Within DFT-PBEsol, NiSnN2 [I-42d] is found to have an atomic volume of 12.6 A^3/atom.
Within DFT-PBEsol, CdSe [P6_3/mmc] is found to have an atomic volume of 22.8 A^3/atom. Experiment gives CdSe (P63mc) a volume of 28.05 Å³/atom (diffraction).
Within DFT (LDA), InSn [P-3m1] (2 + 2 superlattice) is found to have an atomic volume of 25.4 A^3/atom.
Al2InScSb4 [P3m1] (m/n superlattice, m = 2, n = 2) was studied in SevenNet-0 (machine-learned potential), where its atomic volume equals 29.5 A^3/atom.